With PBEsol, we obtain for HfPtSi in F-43m (under uniaxial strain of +2% in the [001] direction) an atomic volume of 18.5 Å³/atom. Experimentally, unstrained HfPtSi (Pnma) has a volume of 15.91 Å³/atom (diffraction).
With rVV10, we obtain for PtS6SnTi in R3 an E_form of -0.74 eV per atom.
With HSE06, we obtain for As2Be2Ra in I4/mmm an atomic volume of 20.4 Å³/atom.
Calculations on Al4As3N in Amm2 with GFN1-xTB (tight binding) (remark: doubtful: it relaxed to a cell whose proportions differ from the given one's by over 8%) yield a wavenumber of the lowest-lying optical phonon at the Brillouin zone centre (negative if imaginary) of 12.44 cm-1.
Calculations on AsBa3BiOSr in Imm2 with PBEsol yield a compression modulus of 38 GPa.
With AM05, we obtain for C15 NbCr2 in Fd-3m a density of states within about 0.2 eV of the Fermi energy of 1.163 states/eV per atom.
With HSE06, we obtain for O2Si in Ama2 a computed band gap of 7.47 eV. When O2Si (amorphous, fused silica) is measured, the band gap is 9.0 eV (298 K).
With r2SCAN, we obtain for O6SiSnZn2 in R3 (remark: doubtful) a hole eff. mass (directional harmonic avg.) of 2.119 m_e.
With r2SCAN-L, we obtain for F6LiRu in P312 (-1.2% (0001) biaxial strain) a largest local spin magnetic moment μ_spin of 2.082 μ_B, an energy difference ΔE with respect to the unstrained lattice of 1.555 meV atom⁻¹ and a mean in-plane stress (negative in compression) of -0.843 GPa.
With PBEsol, we obtain for AuSTeY in R-3m a computed lowest direct band-gap energy E_dir of 1.278 eV.
With r2SCAN+D3(BJ), we obtain for AlGaSSe in Pm an atomic volume of 23.3 Å³/atom.
Calculations on Ag5Sr in P6/mmm with r2SCAN yield an atomic volume of 21.6 Å³/atom. Experiment gives Ag5Sr (P6/mmm) a volume of 21.47 Å³/atom (diffraction).
With MACE-MPA-0 (machine-learned potential), we obtain for Ge3Si7 in R3m (+0.75% biaxial strain in the (0001) plane) an energy difference ΔE with respect to the unstrained lattice of 1.343 meV atom⁻¹ and a mean in-plane stress (negative in compression) of 1.335 GPa.
Calculations on Ga5In3P8 in P3m1 with r2SCAN (remark: without LO-TO splitting) yield a top zone-centre optical mode of 385 cm-1.
Calculations on SrZrSO6 in P312 (+1.2% shear strain between [11-20] and [0001]) with HSE06 yield a computed band gap of 3.95 eV.
Calculations on Mg2P2Sr in P-3m1 with TASK yield a computed band gap of 2.49 eV.
Calculations on chalcopyrite BeN2Si with PBEsol yield an E_form of -1.37 eV per atom.
Calculations on Pb5SrTe6 in C2/m with LDA yield a computed lowest direct band-gap energy E_dir of 0.985 eV.
With optPBE-vdW, we obtain for BaN6 in Fddd a S-wave velocity of the polycrystalline material of 1.937 km s⁻¹ and a Debye temperature from elastic wave velocities of 249.9 K.
Calculations on Mg4O2S3Sr in Cm with HSE06 yield a computed band gap of 3.32 eV.
With PBEsol, we obtain for CInTiV in P-6m2 a compression modulus of 142 GPa.
Calculations on AgF6KTi in P312 with PBEsol yield a computed lowest direct band-gap energy E_dir of 2.603 eV.
With MACE-MPA-0 (machine-learned potential), we obtain for HfIr2Si2 in I4/mmm (remark: without LO-TO splitting) a top zone-centre optical mode of 531 cm-1.
With optB88-vdW, we obtain for ZrPtSe2Te2 in C2/m an atomic volume of 26.4 Å³/atom.